DFT results

At the r2SCAN level, tetragonal SnZn4Ba2Ge3 [P-4m2] shows a volume of 22.5 Å³ per atom.
According to r2SCAN, orthorhombic TaSbO4 [Cmc2_1] has a volume of 13.8 Å³ per atom. Measurements on TaSbO4 (Pnna) find a volume of 13.37 Å³/atom (diffraction).